First-principles data

Measurements on InN (P63mc) find a volume of 15.39 Å³/atom (diffraction). At the DFT (r2SCAN) level, rock-salt InN (space group Fm-3m) shows a mean atomic volume of 12.7 Å³/atom.

At the MACE-MPA-0 (machine-learned potential) level, trigonal SnSi5 (space group P3m1, trigonal) shows a mean atomic volume of 22.8 Å³/atom.

In experiments on TaS2 (P63/mmc), the volume is 19.18 Å³/atom (diffraction). At the PBE+D3(BJ) level, 2H-TaS2 (space group P63/mmc) shows a mean atomic volume of 18.5 Å³/atom.

At the PET-MAD-S 1.6 (machine-learned potential) level, triclinic ordered SnSe1.75S0.25 (space group P1, triclinic) shows a mean atomic volume of 31.2 Å³/atom.

According to SevenNet-0 (machine-learned potential), tetragonal ordered AlP0.8As0.2 (space group I-4, tetragonal) has a mean atomic volume of 21.3 Å³/atom.

Experimentally, Rb2Sn2O3 (R-3m) has a volume of 23.07 Å³/atom (diffraction). According to DFT-LDA, rhombohedral Rb2Sn2O3 (space group R-3m, rhombohedral) has a mean atomic volume of 21.6 Å³/atom.

At the DFT (PBE) level, tetragonal Cs2HI (space group P4/mbm, tetragonal) shows a mean atomic volume of 44.6 Å³/atom.

At the DFT (PBE) level, L10 PdAu (space group P4/mmm) shows a mean atomic volume of 16.5 Å³/atom.

Experimentally, SrTiO3 (I4/mcm) has a volume of 11.84 Å³/atom (diffraction). According to DFT (PBEsol), antiferrodistortive SrTiO3 has a mean atomic volume of 11.8 Å³/atom.

In experiments on CsCl (Fm-3m), the volume is 43.24 Å³/atom (diffraction). At the DFT (PBEsol) level, rock-salt CsCl (space group Fm-3m) shows a mean atomic volume of 41.1 Å³/atom.

At the DFT (PBEsol) level, monoclinic NaH3SeO5 (space group Cc, monoclinic) shows a mean atomic volume of 11.7 Å³/atom.

According to PET-MAD-S 1.6 (machine-learned potential), Mg3ZnSn2Si2N8 (space group C2) has a mean atomic volume of 12.1 Å³/atom.

Experiment gives SiC (P63mc) a volume of 10.34 Å³/atom (diffraction). At the DFT (PBEsol) level, 2H-SiC (space group P63mc) shows a mean atomic volume of 10.5 Å³/atom.

At the PET-OMAD-S (machine-learned potential) level, tetragonal AuIn (space group P4/mmm, tetragonal) shows a mean atomic volume of 19.9 Å³/atom.

According to DFT (PBEsol), orthorhombic ordered ScSn0.5Ge0.5SbTe4 (space group C222, orthorhombic) has a mean atomic volume of 30.3 Å³/atom.

At the PET-MAD-S 1.6 (machine-learned potential) level, cubic CsMgF3 (space group Pm-3m, cubic) shows a mean atomic volume of 14.7 Å³/atom.

At the SevenNet-l3i5 (machine-learned potential) level, orthorhombic ordered W0.5Mo0.5Ge0.5Si1.5 (space group Amm2, orthorhombic) shows a mean atomic volume of 14.1 Å³/atom.

At the MACE-MPA-0 (machine-learned potential) level, tetragonal ordered Ba0.5Sr0.5HfO3 (space group I-42m, tetragonal) shows a mean atomic volume of 14.4 Å³/atom.

Measurements on Si (Fd-3m) find a volume of 20.02 Å³/atom (diffraction). At the DFT (PBE) level, 4H-Si shows a mean atomic volume of 20.4 Å³/atom.

According to DFT-LDA, In2GaP3 (space group Imm2) has a mean atomic volume of 23.1 Å³/atom.

According to PET-MAD-S 1.6 (machine-learned potential), orthorhombic ordered KTa0.5Nb0.5O3 (space group Imm2, orthorhombic) has a mean atomic volume of 12.9 Å³/atom.

At the revPBE level, tetragonal Nb2SiN (space group P4/mmm, tetragonal) shows a mean atomic volume of 14.3 Å³/atom.

At the MACE-MPA-0+D3(BJ) (machine-learned potential) level, monoclinic ordered Ge0.75Si0.25O2 (space group C2/m, monoclinic) shows a mean atomic volume of 9.1 Å³/atom.

At the DFT (PBEsol) level, rhombohedral CuZnSe2 (space group R3m, rhombohedral) shows a mean atomic volume of 21.0 Å³/atom.